TiPdSi2 in Pmc21, no. 26
functional: PET-OMat-S (machine-learned potential)
volume: 15.0 Å³ per atom

ZrSiC2 in P63mc
functional: PBE
volume: 13.5 Å³ per atom

alpha-quartz SiO2 in P3221
functional: PBEsol
volume: 12.9 Å³ per atom
expt.: volume 12.55 Å³/atom (diffraction)

NaYIr5Ag5 in Cmm2, no. 35, at 12 GPa
functional: MACE-MPA-0 (machine-learned potential)
volume: 17.7 Å³ per atom

AuI in P42/ncm, no. 138
functional: PBE+D3(BJ)
volume: 31.4 Å³ per atom
expt.: volume 32.48 Å³/atom (diffraction)

GeSiN2O in P21, no. 4, +2% biaxial strain parallel to (100)
functional: PBE
volume: 13.6 Å³ per atom

SnCSi6 in P-42m, no. 111
functional: GFN1-xTB (tight binding)
volume: 19.7 Å³ per atom

HfZrTi2Ge4Si4 in C222, no. 21
functional: r2SCAN
volume: 16.0 Å³ per atom

rutile GeO2 in P42/mnm, no. 136, at 5 GPa
functional: PBEsol
volume: 9.2 Å³ per atom
expt.: GeO2 (P42/mnm) at ambient pressure: volume 9.20 Å³/atom (diffraction)

Ta2NbSi6 in C222, no. 21, +1.6% biaxial strain parallel to (100)
functional: PET-OMat-S (machine-learned potential)
volume: 15.1 Å³ per atom

NaLiCu2O4 in P-1, no. 2, +1.5% biaxial strain parallel to (010)
functional: MACE-MPA-0 (machine-learned potential)
volume: 11.3 Å³ per atom

Sn in P4/nmm, +2% uniaxial strain along [001]
functional: LAK
remark: doubtful: it relaxed to a cell whose proportions differ from the given one's by over 8%
volume: 31.7 Å³ per atom
expt.: unstrained Sn (I41/amd): volume 27.06 Å³/atom (298 K, diffraction)

Ag2SiO3 in Pmmn, no. 59
functional: PBEsol
volume: 12.6 Å³ per atom
expt.: Ag2SiO3 (P212121): volume 13.35 Å³/atom (diffraction)

NiCu2Al in F-43m, no. 216
functional: EAM (force field)
volume: 13.0 Å³ per atom

Au3CuSn4 in P2/m, no. 10, under uniaxial strain of -3% in the [001] direction
functional: r2SCAN
volume: 21.8 Å³ per atom

rutile TiO2 in P42/mnm, no. 136
functional: LAK
volume: 10.7 Å³ per atom
expt.: volume 10.41 Å³/atom (diffraction)

InAlAsBi in Pmm2
functional: PET-MAD-S 1.6 (machine-learned potential)
volume: 30.0 Å³ per atom

Pb2GaVO6 in P4/mmm, no. 123, at 4 GPa
functional: PET-OMat-S (machine-learned potential)
volume: 11.9 Å³ per atom

Ga3AlN4 in Pmc21
functional: GFN1-xTB (tight binding)
volume: 12.8 Å³ per atom

HfTiNb2N4 in P2/m, +2% uniaxial strain along [010]
functional: PET-OMat-S (machine-learned potential)
volume: 10.9 Å³ per atom

Ga4Cl7 in R-3m, no. 166
functional: PET-OMAD-S (machine-learned potential)
volume: 26.1 Å³ per atom

VNbC2 in R-3m, no. 166
functional: PBEsol
volume: 9.9 Å³ per atom

ordered Cu2Sb0.5As0.5 in P4mm, no. 99, under uniaxial strain of -2% in the [100] direction
functional: PET-OMAD-S (machine-learned potential)
volume: 14.7 Å³ per atom

Cd2AsCl in P3m1, no. 156, +2.4% biaxial strain parallel to (0001)
functional: PW91
volume: 31.5 Å³ per atom

TiTaRuCo5 in Pmm2, no. 25, +1% biaxial strain parallel to (100)
functional: r2SCAN
volume: 12.0 Å³ per atom

honeycomb Na2IrO3
functional: SevenNet-l3i5 (machine-learned potential)
volume: 11.8 Å³ per atom

CsNSe in Amm2
functional: PBEsol+D3(BJ)
volume: 24.8 Å³ per atom

RuRhCo2Al4 in Pmm2, no. 25, under uniaxial strain of +0.5% in the [001] direction
functional: PBEsol
volume: 12.3 Å³ per atom

Ta3B2Si in P-3m1, no. 164
functional: PET-OMat-S (machine-learned potential)
volume: 13.7 Å³ per atom

ordered Ga0.5Al0.5As in P3m1, no. 156, -1.5% biaxial strain parallel to (0001)
functional: GFN1-xTB (tight binding)
volume: 22.3 Å³ per atom

α-Al2O3 in R-3c, no. 167
functional: rigid-ion Morse (force field)
volume: 8.3 Å³ per atom
expt.: volume 8.49 Å³/atom (298 K, diffraction)

Ti3Pb in P63/mmc, no. 194
functional: optB88-vdW
volume: 18.5 Å³ per atom